Simulation summary

cubic ScCu<sub>4</sub>Sn in F-43m by GAM -> formation energy -0.21 eV atom⁻¹
monoclinic ordered Ta<sub>0.25</sub>Nb<sub>0.75</sub>B in Cm by HSE06 -> volume 11.2 Å^3/atom
monoclinic Sc<sub>2</sub>CuAgSn<sub>2</sub>S<sub>6</sub> in Cm, +1% uniaxial strain along [100] by CAM-B3LYP -> calculated E<sub>g</sub> (direct) 4.746 eV
trigonal RbAlAsH in P3m1 by PBEsol -> lowest zone-centre optic mode frequency (negative when imaginary) 82.78 1/cm, mean clamped-ion dielectric constant 6.347, directionally averaged long-wavelength refractive index 2.519
monoclinic ordered Al<sub>2</sub>Se<sub>1.5</sub>S<sub>1.5</sub> in Cm, -0.5% uniaxial strain along [001] by GW (G0W0 from r2SCAN) -> calculated energy gap 2.66 eV
orthorhombic Mo<sub>5</sub>Ir in Cmmm by PET-OMat-S (machine-learned potential) -> polycrystalline shear modulus in the Voigt-Reuss-Hill approximation 86.10 GPa, Hill-averaged Young's modulus 231.7 GPa, Poisson's ratio from the Hill-averaged bulk and shear moduli 0.346, speed of sound (longitudinal, polycrystalline) 5.544 km s⁻¹, aggregate shear-wave velocity V<sub>S</sub> 2.692 km s⁻¹, Debye characteristic temperature from elastic data 360.0 K
CaAl2B2O7 in R32 by N12 -> volume 12.9 Å^3/atom
tetragonal MgZrSb in P4/nmm by rev-vdW-DF2 -> density of states within about 0.2 eV of the Fermi energy 0.293 states/eV per atom
orthorhombic SiC in Ama2 by MACE-MPA-0 (machine-learned potential) -> volume 11.0 Å^3/atom; vs measured: SiC (R3m): volume = 10.33 Å³/atom (diffraction)
tetragonal AgInBr<sub>4</sub> in I-4, at 3 GPa by PET-MAD-S 1.6 (machine-learned potential) -> volume 29.0 Å^3/atom
cubic perovskite SrTiO<sub>3</sub> by HSE06 -> calculated energy gap 3.36 eV; vs measured: band gap = 3.2 eV (powder, photoelectrochemical photocurrent spectrum)
rhombohedral CsAsSTe in R3m by PBEsol -> calculated energy gap 1.01 eV
SrMgAg in P4/nmm, on the lattice of SrMgZn by HISS -> calculated energy gap 0.00 eV
rhombohedral ScCu<sub>2</sub>Ga<sub>4</sub> in R-3m by PBEsol -> volume 15.5 Å^3/atom
Pd3Cu5 in Cmmm, +1.6% uniaxial strain along [001] by r²SCAN -> longest Pd bond length in the first coordination shell 2.790 angstrom, average lateral strain -0.692 %
Ti2PtAu in P4/mmm, on the lattice of Ti2PtPd by HISS -> calculated energy gap 0.00 eV